DFT results

crystal, symmetry, functional, remark, result, observed
AgPd2O3, P-3m1, r2SCAN, -, hole effective mass mh* in the (001) plane 1.2 mₑ; hole effective mass along the c axis 3.1 mₑ, -
Al2Ga5Zn2, Ima2, r2SCAN, -, orbital-resolved DOS at EF for Zn 3d (eV⁻¹ per Zn atom) 0.011; orbital-resolved DOS at EF for Ga 4s (eV⁻¹ per Ga atom) 0.084; orbital-resolved DOS at EF for Ga 4p (eV⁻¹ per Ga atom) 0.30; orbital-resolved DOS at EF for Al 3p (eV⁻¹ per Al atom) 0.23, -
Cl2I4Tl2V, C2/m, HSE06, -, calculated bandgap energy 1.27 eV, -
scheelite-type yttrium chromate(V), -, r²SCAN+U, -, Néel temperature 6.3 K; magnetic ordering temperature in the mean-field approximation 8.8 K; θCW 6.3 K; magnon bandwidth 9.6 meV; maximum magnon velocity 0.70 km/s, Néel temperature = 18.5 K
SrPt6B2, P6/mmm, r2SCAN, -, width of the photon-energy range with hyperbolic dispersion 0.00 eV; interband ε2 averaged over 800–2500 nm 31, -
F6FePdRb, P312, r²SCAN+U, -, saturation magnetic polarisation Js 0.22 T, -
CrO4Sn, P2_1/c, r²SCAN+U, -, C46 -49.2 GPa, -
AlAuY4Zn2, R-3m, r2SCAN, -, ε′(633 nm) 2.2; Im(ε) at 633 nm 18, -
Al2CaGa4, Cmcm, r2SCAN, -, interband ε2 averaged over 800–2500 nm 22, -
BeCeLaN3, P2_1/m, r²SCAN+SOC, -, energy separation of the spin-split valence bands 0.00 meV; linear-in-k valence-band spin-splitting parameter 0.00 eV Å; energy separation of the spin-split conduction bands 0.00 meV; linear spin-splitting coefficient of the conduction band 0.00 eV Å, -
CaO6W2, P1, r²SCAN+U, -, C45 5.1 GPa; C46 1.5 GPa; C56 0.2 GPa, -
Na3Cr4F12, R-3, HSE06, -, calculated bandgap energy 2.63 eV, -
L10 CoNi, P4/mmm, r2SCAN, -, saturation magnetic polarisation Js 1.41 T; spin polarisation at the Fermi level -57 %, "Co0.5Ni0.5 (alloy, fcc, Fm-3m): saturation moment per atom = 1.173 μB (298 K)"
InAsO4·H2O, P-1, r2SCAN, -, 5s-projected electron count per In site in the occupied bands 0.5; centre of gravity of the occupied In 5s states with respect to the top of the valence band -5.63 eV; 5p-projected electron count per In site in the occupied bands 0.7; centre of gravity of the occupied In 5p states with respect to the top of the valence band -3.83 eV; 1s-projected electron count per H site in the occupied bands 0.4; centre of gravity of the occupied H 1s states with respect to the top of the valence band -6.90 eV, -
DyI6K2Tl, R3, HSE06, 4f levels left out, calculated bandgap energy 3.85 eV, -
Ca6MoO8, I4/mmm, HSE06, -, calculated min. direct gap 1.87 eV, -
C16H30Si2, P-1, HSE06, -, calculated min. direct gap 4.94 eV; calculated band gap in the presence of spin-orbit coupling 4.85 eV, -
Ag2Au4Sr3, C2/m, r2SCAN, -, shortest Ag–Au distance 2.74 angstrom; shortest Sr–Au distance 3.23 angstrom, -
C3In3Mo4Zr2, C2/c, r2SCAN, -, ρλ along the worst axis 44.0 ×10⁻¹⁶ Ω m², -
In4IrRh2, R-3m, r2SCAN, -, orbital-resolved DOS at EF for Rh 4d (eV⁻¹ per Rh atom) 0.64; orbital-resolved DOS at EF for Ir 5d (eV⁻¹ per Ir atom) 0.63; orbital-resolved DOS at EF for In 5s (eV⁻¹ per In atom) 0.040; orbital-resolved DOS at EF for In 5p (eV⁻¹ per In atom) 0.25, -
Ta6Co16Si7, Fm-3m, r2SCAN, -, average QTAIM charge of Ta 1.26 e; average QTAIM charge of Co -0.54 e; average QTAIM charge of Si 0.14 e, -
C16H8BrClF3NO, P-1, r²SCAN+SOC, -, energy separation of the spin-split valence bands 0.00 meV; linear-in-k valence-band spin-splitting parameter 0.00 eV Å; energy separation of the spin-split conduction bands 0.00 meV; linear spin-splitting coefficient of the conduction band 0.00 eV Å, -
GeSbS, C2/m, r²SCAN+rVV10, -, electronic density of states N(EF) with SO coupling 0.17 per eV per atom, -
Zr3InS, C2/m, r2SCAN, -, ε′(633 nm) 2.6; Im(ε) at 633 nm 20, -
Cs2CrP3O10, P21/c, r²SCAN+U, -, me* (DOS) 15 mₑ; effective density of states in the conduction band at 300 K 1.4e+21 cm^-3; separation between the lowest conduction band and the next one of the same spin 0.01 eV; mh 32 mₑ; hole density-of-states effective mass 11 mₑ; valence-band effective DOS at 300 K 9.6e+20 cm^-3, -
Co3Y2, Cmce, r2SCAN, -, C44 35.3 GPa; C55 71.9 GPa; C66 27.9 GPa, -
Al4Au3La2Zr, P-4m2, r2SCAN, -, volume-normalized absorption cross section of a small nanosphere in water (400–700 nm) 19 μm²/μm³; volume-normalized absorption cross section of a small nanosphere in water (700–1350 nm) 5.0 μm²/μm³, -
InPuVCl6, P-31c, r²SCAN+U, -, shortest V–Cl distance 2.51 angstrom; shortest Pu–Cl distance 2.74 angstrom; shortest In–Cl distance 3.18 angstrom, -
NbO4Si, I4_1/amd, HSE06, -, calculated bandgap energy 2.25 eV, -
La2O6TiV, P2_1/c, r²SCAN+U, -, pressure coefficient of the band gap dE_g/dP -14.6 meV/GPa; calculated dE_g/d ln V 2.40 eV; calculated rate of change of the minimum vertical gap with the natural logarithm of volume 2.13 eV; logarithmic volume derivative of the magnetic moment 0.38; bulk modulus B 164 GPa, -
Mo5Zr, C2/m, r2SCAN, -, C46 3.8 GPa, -
Au5Ca6Zn, Immm, r2SCAN, -, ρλ along the worst axis 13.2 ×10⁻¹⁶ Ω m², -